Al5RhSc (space group P4/mmm) was studied in DFT (r2SCAN), where its average volume per atom equals 16.9 Å³ per atom.

Ga2TeSe (space group P-6m2) was studied in r2SCAN+rVV10, where its average volume per atom equals 27.3 Å³ per atom.

In the lab, CsTe3TmZn (Cmcm) shows a volume of 34.86 Å³/atom (153 K, diffraction). CsTe3TmZn (space group Cmcm) was studied in r2SCAN+rVV10, where its average volume per atom equals 34.9 Å³ per atom.

Within DFT (r2SCAN), Ca2Pd2Sn (space group Fdd2) is found to have an average volume per atom of 23.2 Å³ per atom.

Within DFT (r2SCAN), Ca2F2O2 (space group C2/m) is found to have an average volume per atom of 13.1 Å³ per atom.

AlLa3Te6 (space group Cmc2_1) was studied in DFT (r2SCAN), where its average volume per atom equals 36.5 Å³ per atom.

glaserite-type NaO8Rb3Ru2 was studied in DFT (r2SCAN), where its average volume per atom equals 17.9 Å³ per atom.

Within DFT (r2SCAN), O7Pr2Zr2 (space group Fd-3m) is found to have an average volume per atom of 14.2 Å³ per atom.

Within r2SCAN+rVV10, As3Ga2In (space group Cc) is found to have an average volume per atom of 24.3 Å³ per atom.

Within DFT (r2SCAN), Au3La5 (space group P6_3/mcm) is found to have an average volume per atom of 30.1 Å³ per atom.

Within DFT (r2SCAN), ScMo2O6 (space group P21/c) is found to have an average volume per atom of 11.3 Å³ per atom.

Within DFT (r2SCAN), As4In2MgSn (space group I-42m) is found to have an average volume per atom of 28.1 Å³ per atom.